CoAl$_3$ in P6$_3$/mmc, (0001) face, film 15.0 angstroms in thickness
functional: DFT-HSE06
calculated electronic band gap: 0.0 eV

InAl3As2Sb2 in Cm
functional: DFT-HSE06
calculated electronic band gap: 1.2 eV

HgZn$_2$S$_3$ in Fdd2, (010) face, film 17.6 angstroms in thickness
functional: PBEsol+D3(BJ)
calculated electronic band gap: 1.3 eV

In$_2$Ga$_4$Te$_5$Se in Cm
functional: r2SCAN+D3(BJ)
calculated electronic band gap: 1.2 eV

Nb$_6$Mo$_5$Pt in Immm
functional: DFT-PBEsol
calculated electronic band gap: 0.0 eV

Ni$_4$In$_2$Sn$_5$Bi in P-42m
functional: DFT-HSE06
calculated electronic band gap: 0.0 eV

InGaNSb in Pmn2$_1$, (100) face, film 7.6 angstroms in thickness
functional: DFT-HSE06
calculated electronic band gap: 1.4 eV

MnFeAs in F-43m, (110) face, film 9.6 angstroms in thickness
functional: MS-PBEl
remark: doubtful
calculated electronic band gap: 0.0 eV

Ti$_4$FeRh in P4/mmm, (110) face, film 8.5 angstroms in thickness
functional: HSE12+SOC
calculated electronic band gap: 0.0 eV

In2ScAg3 in P4/mmm
functional: LAK
calculated electronic band gap: 0.0 eV

Pt$_5$Cu$_4$ in I4/mmm, (100) face, film 4.0 angstroms in thickness
functional: DFT-HSE06
calculated electronic band gap: 0.0 eV

cobalt(III) chloride in C2/m, two-dimensional crystal, 3-layer slab
functional: r2SCAN+rVV10
calculated electronic band gap: 1.7 eV

ScPd$_5$Ag$_2$, film with its surfaces parallel to the (100) planes, ~8 Å thick ({110} of the parent tetragonal lattice)
functional: DFT-r2SCAN
calculated electronic band gap: 0.0 eV

Ti$_6$CuAl$_2$ in P-62m
functional: DFT-PBEsol
calculated electronic band gap: 0.0 eV

ZrTi$_6$Sn$_3$Si in R3m
functional: DFT-r2SCAN
calculated electronic band gap: 0.0 eV

Au$_3$CuGa$_2$ in Pmmn, (010) face, film 10.7 angstroms in thickness
functional: DFT-PBEsol
calculated electronic band gap: 0.0 eV

Pd$_4$Te in P-42$_1$c, (110) face, film 11.4 angstroms in thickness
functional: HISS
calculated electronic band gap: 0.0 eV

TaCrAlC in P-6m2
functional: HSE12s
calculated electronic band gap: 0.0 eV

Hf$_3$SSe$_2$Te$_3$ in R3, two-dimensional crystal, 2-layer slab
functional: HSE06+D3(BJ)
calculated electronic band gap: 0.4 eV

Sc$_2$Co$_2$Si in C2/c
functional: DFT-PBEsol
calculated electronic band gap: 0.0 eV

AgAu$_5$In$_2$ in C2
functional: DFT-r2SCAN
calculated electronic band gap: 0.0 eV

Ti$_8$Ta$_6$Al in R-3, (10-11) face, film 11.8 angstroms in thickness
functional: HISS
calculated electronic band gap: 0.0 eV

Na$_4$H$_8$InBO$_8$Cl$_2$ in P-4m2
functional: DFT-HSE06
calculated electronic band gap: 5.5 eV

In$_3$AlGaP$_2$As$_3$ in Pm
functional: DFT-HSE06
calculated electronic band gap: 1.0 eV

indium bismuthide in Pmmn, (010) face, film 16.9 angstroms in thickness
functional: vdW-DF-cx
calculated electronic band gap: 0.0 eV

AuSn$_2$ in C2/c, (001) face, film 4.3 angstroms in thickness
functional: r2SCAN+SOC
calculated electronic band gap: 0.0 eV
observed: bulk AuSn2 (Pbca): band gap = 0 eV (a metal, no gap)

GaAlAsSb in Pmm2
functional: WC
calculated electronic band gap: 0.4 eV

zinc metastannate in Pnc2, (010) face, film 11.7 angstroms in thickness
functional: DFT-HSE06
calculated electronic band gap: 2.6 eV
observed: bulk ZnSnO3 (R-3): band gap = 3.7 eV (powder, optical absorption)

KNa$_2$P in Pmmn, (100) face, film 19.6 angstroms in thickness
functional: r2SCAN+rVV10
calculated electronic band gap: 0.5 eV

FePd$_5$Cu$_6$ in Immm, (001) face, film 11.5 angstroms in thickness
functional: GAM
calculated electronic band gap: 0.0 eV

Zn3Se2Te in I-4m2, (100) surface, 4.1 Å film
functional: DFT-HSE06
calculated electronic band gap: 3.0 eV

Ca$_2$Ag$_3$AuGe$_2$S$_8$ in P2
functional: DFT-HSE06
calculated electronic band gap: 1.7 eV